Computed values

crystal	symmetry	system	measured	functional	remark	result
Al3 Cu1 Ni1 Ru3	Amm2, No. 38	-	-	MACE-MPA-0 (machine-learned potential)	-	bulk modulus K 181 GPa
ordered Cs0.5K0.5F	P4/mmm, No. 123	-	-	PBEsol	without LO-TO splitting	top zone-centre optical mode 206 1/cm
Ca1 Ge1 Mg1 Se3	P-6, No. 174	-	-	PET-OMat-S (machine-learned potential)	-	formation energy per atom -0.89 eV per atom
ordered Cd0.5Hg0.5BeSe2	P3m1, No. 156	on the lattice of CdHgBe2S4	-	HSE06+D3(BJ)	-	computed bandgap 1.85 eV
Cu5 Ta2 Ti3	P3m1, No. 156	-	-	LDA (VWN)	-	DOS near EF (about ±0.2 eV) 0.996 states/eV per atom
face-centered cubic Co	-	-	saturation moment per atom 1.7 μB (fcc, bulk phase value)	r²SCAN+rVV10	-	magnetization M 1.82 μB per atom
ordered InP0.8As0.2	I-4m2, No. 119	-	-	PBE	-	mean atomic volume 27.1 Å^3/atom
ordered Sc0.8Ga0.2N	R-3m, No. 166	-	-	r2SCAN	-	computed direct band gap 1.737 eV
Ga1 Nb1 O4	P-4m2, No. 115	-	-	GW (G₀W₀@PBE)	-	computed bandgap 3.56 eV
TiCo6Ge6	P6/mmm	-	-	PBEsol	-	magnetization M 0.00 μB per atom
ordered Sn0.5Ge0.5Pb7	P-42m, No. 111	-	-	PET-OMat-S (machine-learned potential)	without LO-TO splitting	top zone-centre optical mode 153 1/cm
ordered Hf0.25Ti0.75O2	Immm, No. 71	-	-	PBE	-	computed bandgap 1.95 eV
B2 C2 Ga1 Mg1	Pmm2, No. 25	-	-	revTPSS	-	DOS near EF (about ±0.2 eV) 0.172 states/eV per atom
In1 N1 Pr3	Pm-3m, No. 221	+1.6% biaxial strain in the (001) plane	-	PBEsol	-	D_calc 7.832 g cm⁻³; average nearest-neighbour interatomic distance 2.638 Å; distance from praseodymium to the closest atom in its first coordination shell 2.407 Å; longest center-to-vertex distance in the Pr coordination polyhedron 2.464 Å; strain perpendicular to the (001) plane -0.757 %
Ge	Ia-3	at 3 GPa	Ge (Fd-3m): highest zone-centre phonon 300 cm⁻¹ (at room temperature, by Raman spectroscopy, on intrinsic Ge)	GFN1-xTB (tight binding)	without LO-TO splitting	top zone-centre optical mode 232 1/cm
Ag1 Cu2 Ni1	P21/m, No. 11	-3% biaxial strain in the (010) plane	-	PET-MAD-S 1.6 (machine-learned potential)	-	E_strain 18.96 meV/atom; direction-averaged in-plane stress σip (positive for tension) -7.745 GPa
spinel Co2GeO4	-	-	-	PBEsol	-	magnetization M 0.86 μB per atom
berlinite (AlPO4)	P3121, No. 152	+1.5% uniaxial strain along [11-20]	unstrained AlPO4 (berlinite (α-quartz type), P3121): a = 4.942, c = 10.97 Å (298 K, X-ray diffraction); unstrained AlPO4 (hexagonal, P3121): density 2.59 g/cm³ (298 K)	PBEsol	-	a-axis length 4.996 Å; lattice constant c 11.01 Å; D_calc 2.530 g cm⁻³; average nearest-neighbour interatomic distance 1.570 Å; distance from oxygen to the closest atom in its first coordination shell 1.534 Å; longest center-to-vertex distance in the O coordination polyhedron 1.536 Å
Al4 Cu1 Pt1	P4/mmm, No. 123	-	-	PET-MAD-S 1.6 (machine-learned potential)	-	elastic stiffness c44 47.10 GPa
Sn2Zn3O5	Imm2	-	-	r2SCAN	-	formation energy per atom -1.50 eV per atom
Cu1 Ga1 O6 Sn2	Pmm2, No. 25	-	-	HSE03	-	magnetization M 0.01 μB per atom
Hf1 O1 S1	P213, No. 198	+1.5% biaxial strain in the (001) plane, other dimensions held	-	LDA	-	computed direct band gap 3.344 eV
Co3 Fe4 Pt1	P4/mmm, No. 123	-	-	PBEsol	-	DOS near EF (about ±0.2 eV) 0.913 states/eV per atom; spin polarization ratio near the Fermi energy -65.68 %; largest single-site spin moment (m_max) 2.833 μ_B
Si4Ge3Sn	P3m1	-	-	PBE	-	DOS near EF (about ±0.2 eV) 0.063 states/eV per atom
ordered Sc0.5In0.25Al0.25N	P2/m, No. 10	-	-	PBEsol	doubtful	orientationally averaged effective hole mass (harmonic average) 0.447 m₀
AuTe2I	Pmma	-1.5% biaxial strain in the (010) plane	-	r2SCAN	-	longest center-to-vertex distance in the Au coordination polyhedron 2.713 Å; strain perpendicular to the (010) plane 0.812 %
Fe1 Mn1	P4/mmm, No. 123	-3% biaxial strain in the (100) plane	-	MEAM (force field)	-	frequency of the lowest Γ-point optical mode (negative values denote imaginary frequencies) 140.9 1/cm
ordered Sc0.5In0.5N	R-3m, No. 166	-	-	revPBE	-	orientationally averaged effective hole mass (harmonic average) 0.425 m₀
Al1 O6 Pb2 Ta1	Fm-3m, No. 225	-	-	r²SCAN+rVV10	-	bulk modulus K 197 GPa
ordered Hg0.5Zn0.5S	P3m1, No. 156	-2.4% biaxial strain in the (0001) plane	-	Stillinger-Weber (force field)	without LO-TO splitting	top zone-centre optical mode 456 1/cm
Cd2 Rh1	P4/mmm, No. 123	+1.6% biaxial strain in the (001) plane	-	MACE-MPA-0 (machine-learned potential)	-	mean atomic volume 22.4 Å^3/atom
half-Heusler ScAuSn	-	+3% uniaxial strain along [001]	-	RPBE	-	frequency of the lowest Γ-point optical mode (negative values denote imaginary frequencies) 135.7 1/cm